GGA-PBE gives rhombohedral Ho2Fe4Co13 (R3m) a V/N of 12.8 Å3/atom.
GGA-PBEsol predicts that rhombohedral In5BN6 (R3) has a V/N of 13.3 Å3/atom.
GGA-PBEsol predicts that BaSnZr2O6 (P4/mmm) has a V/N of 14.4 Å3/atom.
GGA-PBEsol predicts that CdPb (P-6m2) has a V/N of 26.1 Å3/atom.
SevenNet-l3i5 (machine-learned potential) gives orthorhombic Pb2GaVO6 (Pmm2) a V/N of 14.0 Å3/atom.
MACE-MPA-0 (machine-learned potential) gives cubic LiCo2S4 (Fd-3m) a V/N of 16.0 Å3/atom.
As measured, unstrained NiF2 (P42/mnm) has a volume of 11.12 Å³/atom (diffraction). PET-OMat-S (machine-learned potential) gives rutile-type nickel fluoride (under biaxial strain of +1.6% in the (001) plane) a V/N of 11.7 Å3/atom.
In experiments on Zr (P63/mmc), the volume is 23.28 Å³/atom (diffraction). GGA-PBEsol gives alpha-Zr (P63/mmc) a V/N of 22.4 Å3/atom.
rVV10 gives HfPdS4 (P2/m) a V/N of 20.9 Å3/atom.
optB88-vdW predicts that rhombohedral NbMoS4 (R3m) has a V/N of 18.8 Å3/atom.
GGA-PBE predicts that trigonal Na2CoGaO4 (P-3m1) (pressurized to 20 GPa) has a V/N of 9.1 Å3/atom.
r²SCAN predicts that CdZn3Se2Te2 (Pm) (at 0.5 GPa) has a V/N of 26.7 Å3/atom.
PBE+D3(BJ) predicts that trigonal Ga4Se3S (P3m1) has a V/N of 24.0 Å3/atom.
GGA-PBE predicts that LuCoMnO4 (R3m) (-1.5% biaxial strain in the (0001) plane) has a V/N of 12.0 Å3/atom.
GGA-PBEsol gives L10 NiCu a V/N of 10.8 Å3/atom.
GGA-PBE gives tetragonal HfNbC2 (P4/mmm) a V/N of 11.9 Å3/atom.
GGA-PBE predicts that trigonal Ga2AlAs3 (P3m1) has a V/N of 23.7 Å3/atom.
r²SCAN gives trigonal In2GaAs2Sb (P-3m1) a V/N of 23.3 Å3/atom.
r²SCAN gives tetragonal In3GaTe4 (I422) (under biaxial strain of +1.5% in the (110) plane) a V/N of 32.9 Å3/atom.
Experimentally, Li2AgBi (F-43m) has a volume of 19.10 Å³/atom (diffraction). GGA-PBE predicts that cubic Li2AgBi (Fm-3m) has a V/N of 19.0 Å3/atom.
GGA-PBEsol gives CuAu-ordered Ga2SbAs (P-4m2) a V/N of 25.8 Å3/atom.
In experiments on Sc2O3 (Ia-3), the volume is 11.96 Å³/atom (diffraction). MACE-MPA-0 (machine-learned potential) predicts that Sc2O3 (C2/m) has a V/N of 12.4 Å3/atom.
In experiments on unstrained BaMoP2O8 (C2/m), the volume is 14.06 Å³/atom (diffraction). PET-OMat-S (machine-learned potential) predicts that yavapaiite-type BaMoP2O8 (under biaxial strain of +0.8% in the (001) plane) has a V/N of 15.1 Å3/atom.
DFT-LDA predicts that trigonal Hg2Cd2S3Se (P3m1) (under biaxial strain of -1% in the (11-20) plane) has a V/N of 25.2 Å3/atom.
SevenNet-0 (machine-learned potential) predicts that MnFeNi6 (Cmmm) has a V/N of 11.2 Å3/atom.
rev-vdW-DF2 gives tetragonal MgSn3O4 (P4mm) (pressurized to 1 GPa) a V/N of 17.1 Å3/atom.
PBE+SOC gives rhombohedral LaAgO2 (R-3m) (pressurized to 2.5 GPa) a V/N of 19.2 Å3/atom.
TPSS gives orthorhombic In3GaN3As (Amm2) a V/N of 17.6 Å3/atom.
GGA-PBEsol predicts that rhombohedral LuYAg6 (R-3m) has a V/N of 19.2 Å3/atom.
GGA-PBEsol gives rhombohedral Ti3Nb3SnSb (R3) a V/N of 17.6 Å3/atom.
EAM (force field) predicts that TaTi2Al6 (C222) (at 20 GPa) has a V/N of 15.0 Å3/atom.
As measured, H2NiO2 (P-3m1) has a volume of 7.80 Å³/atom (293 K, diffraction). r2SCAN+rVV10 predicts that H2NiO2 (P-3m1) (started as P-3m1) has a V/N of 7.4 Å3/atom.